DFT results

[DFT (r2SCAN)] RbCa3FeNb3O13 (space group P21): formation energy from the elements = -2.86 eV atom⁻¹
[DFT (r2SCAN)] Mg2AuInS4 (space group Pmn21): net magnetic moment μ = 0.00 Bohr magnetons per atom
[DFT (r2SCAN)] SrBeF4 (space group I41/amd), anion: F: hydrolysis energy (forming HF) = 0.47 eV per H₂O
[DFT (r2SCAN)] Pa2Ni9P (space group P-6m2) (remark: the magnetic order is undecided): maximum local magnetic moment = 0.16 μ_B, magnetic polarization J = 0.06 T, abs(P(EF)) = 26 %, FM stabilisation energy against the most favourable competing order = 1 meV per magnetic atom
[r2SCAN+rVV10] LiSr2Zn2As3 (space group P63/mmc): K0 = 56 GPa
[an estimate of Ce³⁺'s light (PBEsol ΔSCF and a learned potential's force constants)] Ba2CaZrH2O4 (space group P4/mbm): predicted Stokes shift ΔS of the Ce³⁺ activator = 0.53 eV, estimated PL linewidth of each Ce(III) doublet component at T = 300 K = 379 meV
[DFT (r2SCAN)] Li2Cd29Sn2Te32 (space group P-4m2): K0 = 38 GPa
[DFT (r2SCAN)] (0 0 1)-oriented Sm3Pd3Ga8 surface (space group Immm) (remark: on (001), nearest to Ga and Sm): activation barrier Ea for H2(ads) dissociation calculated with the r2SCAN functional = 0.10 eV, transition-state energy ETS for dissociative adsorption of H2 (r²SCAN) = -0.07 eV
[r2SCAN+rVV10] Na3TlF6 (space group P21/c): effective mass of electrons = 0.80 m₀
[DFT (r2SCAN)] Ta3W2In (space group Cmcm): formation energy from the elements = -0.02 eV atom⁻¹
[r2SCAN+D4] (1 1 0)-oriented Ra2P surface (space group I4/mmm): WF = 1.94 eV
[DFT-PBEsol] SrGeN2 (space group P212121): volume per atom = 14.1 Å^3/atom
[DFT (r2SCAN)] Be24C9N4 (space group I4/m), neutral N monovacancy: vacancy-induced change in total magnetic moment = 0.00 μ_B
[DFT (r2SCAN)] (1 1 0)-oriented BaNb2O6 surface (space group Pbam): specific surface energy = 0.90 J/m²
[DFT (r2SCAN)] (1 1 2)-oriented Th3Si4 surface (space group Immm): WF = 3.50 eV
[r2SCAN+rVV10] LiBaAl3N4 (space group P42/m): formation energy from the elements = -1.34 eV atom⁻¹